PdReCl6 (space group #163) | r²SCAN+rVV10 | maximum local moment m_max 1.75 Bohr magnetons | magnetization 0.00 T
Na2MnIrO6 (space group #14) | r2SCAN | maximum local moment m_max 2.41 Bohr magnetons | magnetization 0.00 T | spin polarization ratio at the Fermi energy (absolute value) 0.0 %
LiCrSnO4 (space group #74) | r2SCAN | maximum local moment m_max 2.44 Bohr magnetons | magnetization 0.00 T | FM stabilisation energy against the most favourable competing order -13 meV per magnetic atom
PaCI (space group #12) | r²SCAN+rVV10 (remark: the magnetic order is undecided) | maximum local moment m_max 0.30 Bohr magnetons | magnetization 0.00 T | spin polarization ratio at the Fermi energy (absolute value) 0.0 % | FM stabilisation energy against the most favourable competing order -1 meV per magnetic atom
ThPt2Al2 (space group #129) | r2SCAN | maximum local moment m_max 0.08 Bohr magnetons | magnetization 0.03 T | spin polarization ratio at the Fermi energy (absolute value) 4 % | FM stabilisation energy against the most favourable competing order 4.8 meV per magnetic atom
UIr2BeSi (space group #129) | r2SCAN | maximum local moment m_max 2.17 Bohr magnetons | magnetization 0.00 T | spin polarization ratio at the Fermi energy (absolute value) 0.0 % | FM stabilisation energy against the most favourable competing order -55 meV per magnetic atom
MnFe3Rh4 (space group Im-3m) | r2SCAN | maximum local moment m_max 3.91 Bohr magnetons | magnetization 1.95 T | spin polarization ratio at the Fermi energy (absolute value) 55 % | FM stabilisation energy against the most favourable competing order 67 meV per magnetic atom
LiMnFeF6 (space group #4) | r²SCAN+U | maximum local moment m_max 4.15 Bohr magnetons | magnetization 0.00 T | FM stabilisation energy against the most favourable competing order -94 meV per magnetic atom
BaCoO2 (space group #152) | r²SCAN+U | maximum local moment m_max 2.38 Bohr magnetons | magnetization 0.00 T | FM stabilisation energy against the most favourable competing order -74 meV per magnetic atom
CoCl2 (space group #64) | PBE | maximum local moment m_max 2.51 Bohr magnetons | magnetization 0.00 T | FM stabilisation energy against the most favourable competing order 0.0 meV per magnetic atom; vs experimental value: CoCl2 (R-3m): ordered moment = 3 μB (for Co, neutron diffraction)
CrFe5C2 (space group P21/m) | PBE | maximum local moment m_max 1.86 Bohr magnetons | magnetization 1.11 T | spin polarization ratio at the Fermi energy (absolute value) 16 % | FM stabilisation energy against the most favourable competing order 38 meV per magnetic atom
Ti2Co4SnSi (space group #166) | PBE | maximum local moment m_max 1.03 Bohr magnetons | magnetization 0.45 T | spin polarization ratio at the Fermi energy (absolute value) 88 % | FM stabilisation energy against the most favourable competing order 27 meV per magnetic atom
Sc2FeRh5B2 (space group #127) | r2SCAN | maximum local moment m_max 3.47 Bohr magnetons | magnetization 0.42 T | spin polarization ratio at the Fermi energy (absolute value) 8 % | FM stabilisation energy against the most favourable competing order 47 meV per magnetic atom; vs experimental value: saturation moment per atom = 0.33 μB (ordered Ti3Co5B2 type, maximum measured value)
Bi2CuO4 (space group P4/ncc) | r²SCAN+rVV10 | maximum local moment m_max 0.62 Bohr magnetons | magnetization 0.00 T | FM stabilisation energy against the most favourable competing order -12 meV per magnetic atom; vs experimental value: ordered moment = 0.85 μB (for Cu, by neutron diffraction)
LiFe2TiO6 (space group #1) | r²SCAN+U | maximum local moment m_max 3.89 Bohr magnetons | magnetization 0.12 T | FM stabilisation energy against the most favourable competing order -93 meV per magnetic atom
CrV2F6 (space group #14) | r²SCAN+U+rVV10 | maximum local moment m_max 3.16 Bohr magnetons | magnetization 0.00 T | FM stabilisation energy against the most favourable competing order -1 meV per magnetic atom
CeSc2Si2H (space group #139) | r2SCAN | maximum local moment m_max 0.85 Bohr magnetons | magnetization 0.09 T | spin polarization ratio at the Fermi energy (absolute value) 54 % | FM stabilisation energy against the most favourable competing order -25 meV per magnetic atom
Ra3MnS5 (space group #176) | r²SCAN+rVV10 | maximum local moment m_max 4.38 Bohr magnetons | magnetization 0.00 T | FM stabilisation energy against the most favourable competing order -65 meV per magnetic atom
Rb2FeCl4 (space group #139) | r²SCAN+U | maximum local moment m_max 3.60 Bohr magnetons | magnetization 0.00 T | FM stabilisation energy against the most favourable competing order -39 meV per magnetic atom
VOBr (space group #59) | r²SCAN+rVV10 | maximum local moment m_max 1.49 Bohr magnetons | magnetization 0.00 T | FM stabilisation energy against the most favourable competing order -14 meV per magnetic atom
ReCl4 (space group #13) | r²SCAN+rVV10 | maximum local moment m_max 1.63 Bohr magnetons | magnetization 0.00 T | FM stabilisation energy against the most favourable competing order -15 meV per magnetic atom
A-site-ordered perovskite CaCu3Mn4O12 | PBE | maximum local moment m_max 2.26 Bohr magnetons | magnetization 0.55 T | FM stabilisation energy against the most favourable competing order 23 meV per magnetic atom
Na2MoCl4 (space group #124) | r²SCAN+U+rVV10 | maximum local moment m_max 2.61 Bohr magnetons | magnetization 0.00 T | FM stabilisation energy against the most favourable competing order -171 meV per magnetic atom
CrVO3(OH) (space group #6) | r²SCAN+U+rVV10 | maximum local moment m_max 2.39 Bohr magnetons | magnetization 0.76 T | FM stabilisation energy against the most favourable competing order 17 meV per magnetic atom
V5O4F2 (space group #164) | r²SCAN+rVV10 (remark: the magnetic order is undecided) | maximum local moment m_max 2.12 Bohr magnetons | magnetization 0.00 T | FM stabilisation energy against the most favourable competing order -397 meV per magnetic atom
tetragonal Heusler Rh2MnSb | r2SCAN | maximum local moment m_max 3.97 Bohr magnetons | magnetization 0.85 T | spin polarization ratio at the Fermi energy (absolute value) 5 % | FM stabilisation energy against the most favourable competing order 16 meV per magnetic atom
Mn3Ni8ZnAl4 (space group #123) | r2SCAN | maximum local moment m_max 3.67 Bohr magnetons | magnetization 0.91 T | spin polarization ratio at the Fermi energy (absolute value) 25 % | FM stabilisation energy against the most favourable competing order 20 meV per magnetic atom
La2Ce3P4Te (space group R-3m) | r2SCAN | maximum local moment m_max 0.94 Bohr magnetons | magnetization 0.00 T | spin polarization ratio at the Fermi energy (absolute value) 0.0 %
NaCrCl3 (space group #9) | r²SCAN+rVV10 | maximum local moment m_max 3.44 Bohr magnetons | magnetization 0.42 T | FM stabilisation energy against the most favourable competing order 11 meV per magnetic atom
Ir2CoSi (space group #62) | r2SCAN | maximum local moment m_max 1.68 Bohr magnetons | magnetization 0.00 T | spin polarization ratio at the Fermi energy (absolute value) 0.0 % | FM stabilisation energy against the most favourable competing order -121 meV per magnetic atom
K3FeO4 (space group #121) | r2SCAN | maximum local moment m_max 2.11 Bohr magnetons | magnetization 0.00 T | FM stabilisation energy against the most favourable competing order -1 meV per magnetic atom
Na2Mn3S4 (space group #21) | r2SCAN | maximum local moment m_max 4.12 Bohr magnetons | magnetization 0.00 T | FM stabilisation energy against the most favourable competing order -270 meV per magnetic atom